First-principles data

GaN; GGA-PBE; isotropic shear modulus μ (Hill approximation): 104.2 GPa; Hill Young's modulus E_H: 260.1 GPa; C11: 323.7 GPa; C12: 113.2 GPa; C13: 80.15 GPa [observed: shear modulus 118 GPa, Young's modulus 295 GPa (nanoindentation), C11 377 GPa (hexagonal, single crystal), C12 145 GPa (single crystal, 300 K), C13 110 GPa (wurtzite, 298 K)]
CuPt-ordered Ga₂PAs; GGA-PBEsol; formation energy per atom: -0.35 eV atom⁻¹